At the PBEsol level, SrScCuTe3 in Cmcm (remark: without LO-TO splitting) shows an ω_max(Γ) of 221 cm-1. According to LDA, NiAs-type niobium monosulfide in P6_3/mmc, No. 194 (remark: without LO-TO splitting) has an ω_max(Γ) of 407 cm-1. According to r2SCAN, LuSbO4 in P2_1/c, No. 14 (remark: without LO-TO splitting) has an ω_max(Γ) of 759 cm-1. At the PBEsol level, In2Al2SbAs3 in P-4m2, No. 115 (uniaxial [001] strain of -1.5%) (remark: without LO-TO splitting) shows an ω_max(Γ) of 342 cm-1. According to r2SCAN, SnGe4 in R3m, No. 160 (uniaxial [0001] strain of +0.8%) (remark: without LO-TO splitting) has an ω_max(Γ) of 278 cm-1. According to r2SCAN, Y3NbO7 in Cmcm (remark: without LO-TO splitting) has an ω_max(Γ) of 905 cm-1. In experiments on BAs (F-43m), the highest zone-centre phonon is 698 cm⁻¹ (zinc blende, single crystal, 294 K, Raman spectroscopy). According to r2SCAN, cubic boron arsenide in F-43m, No. 216 (remark: without LO-TO splitting) has an ω_max(Γ) of 697 cm-1. At the r2SCAN level, BaMgAsF in P4/nmm, No. 129 (fixed BaMgPF cell) (remark: without LO-TO splitting) shows an ω_max(Γ) of 336 cm-1. At the HSE06 level, CaRhNiSi2 in I-4m2 (+2.4% uniaxial strain along [110]) (remark: without LO-TO splitting) shows an ω_max(Γ) of 373 cm-1. According to r2SCAN, Ge3Si2 in R-3m, No. 166 (remark: without LO-TO splitting) has an ω_max(Γ) of 473 cm-1. At the r2SCAN level, BeHg3S4 in P-43m (remark: without LO-TO splitting) shows an ω_max(Γ) of 464 cm-1. At the GFN1-xTB (tight binding) level, CGe2Si5 in I-42m, No. 121 (shear strain of +0.75% between the [110] and [001] directions) (remark: without LO-TO splitting) shows an ω_max(Γ) of 517 cm-1. Measurements on BCl (P42/nmc) at ambient pressure find a highest zone-centre phonon of 1302 cm⁻¹ (Raman and infrared spectroscopy). According to PET-OMat-S+D3(BJ) (machine-learned potential), BCl in P4_2/nmc, No. 137 (1.5 GPa) (remark: without LO-TO splitting) has an ω_max(Γ) of 1396 cm-1. According to PBEsol, VFeF6 in R-3, No. 148 (remark: without LO-TO splitting) has an ω_max(Γ) of 562 cm-1. Experiment gives HgSe (F-43m) a highest zone-centre phonon of 133 cm⁻¹ (90 K, Raman scattering). At the BEEF-vdW level, zinc-blende mercuric selenide (remark: without LO-TO splitting) shows an ω_max(Γ) of 105 cm-1. According to PET-MAD-S 1.6 (machine-learned potential), FrKI2 in R-3m, No. 166 (remark: without LO-TO splitting) has an ω_max(Γ) of 100 cm-1. At the PBEsol level, Hf2MoNi in P4/mmm, No. 123 (fixed Hf2MoPd cell) (remark: doubtful: differences from other cells or methods may come from unequal k-meshes, smearings or other settings; without LO-TO splitting) shows an ω_max(Γ) of 186 cm-1. According to r2SCAN, Cd5MgS4Se2 in P-3m1, No. 164 (remark: without LO-TO splitting) has an ω_max(Γ) of 323 cm-1. At the MACE-MPA-0 (machine-learned potential) level, Nb3CoAl3Ge2 in P-62m, No. 189 (remark: without LO-TO splitting) shows an ω_max(Γ) of 345 cm-1. When unstrained CuInO2 (3-layer polytype, R-3m) is measured, the highest zone-centre phonon is 678 cm⁻¹ (powder, Raman). According to r2SCAN, 3R-copper indium oxide (uniaxial [0001] strain of +0.5%) (remark: without LO-TO splitting) has an ω_max(Γ) of 663 cm-1. At the r2SCAN level, TiNiCuAl in F-43m, No. 216 (12 GPa) (remark: without LO-TO splitting) shows an ω_max(Γ) of 352 cm-1. At the PET-MAD-S 1.6 (machine-learned potential) level, In2AlGaTe4 in C2 (remark: doubtful: it relaxed to a cell whose proportions differ from the given one's by over 8%; without LO-TO splitting) shows an ω_max(Γ) of 323 cm-1. According to HSE06, Sr2Au in I4/mmm, No. 139 (remark: without LO-TO splitting) has an ω_max(Γ) of 124 cm-1. According to PBEsol, Mg3CdO4 in P4/mmm, No. 123 (remark: without LO-TO splitting) has an ω_max(Γ) of 600 cm-1. According to PBEsol, HfTiHg in P4/nmm (remark: without LO-TO splitting) has an ω_max(Γ) of 243 cm-1. According to BLYP, cubic perovskite strontium metasilicate (10 GPa) (remark: without LO-TO splitting) has an ω_max(Γ) of 621 cm-1. According to PET-OMAD-S (machine-learned potential), HfTa in Fd-3m, No. 227 (fixed HfW cell) (remark: without LO-TO splitting) has an ω_max(Γ) of 167 cm-1. According to PBEsol, PbTi2SnO6 in R3m, No. 160 (remark: doubtful: the cells may differ in a second way, such as a distortion that only some of them made, so their differences needn't come from the stated change; without LO-TO splitting) has an ω_max(Γ) of 795 cm-1. At the PBEsol level, Sn2Si7C in R3m, No. 160 ((0001)-plane biaxial strain: -0.75%) (remark: without LO-TO splitting) shows an ω_max(Γ) of 714 cm-1. According to r²SCAN+D3(BJ), BiSbTe in C2/m, No. 12 (1 GPa) (remark: without LO-TO splitting) has an ω_max(Γ) of 143 cm-1. According to HSE06, Zr2AgIn in Pmmm, No. 47 (remark: without LO-TO splitting) has an ω_max(Γ) of 214 cm-1. According to LDA, BaPb2N2 in P-3m1, No. 164 (remark: without LO-TO splitting) has an ω_max(Γ) of 469 cm-1.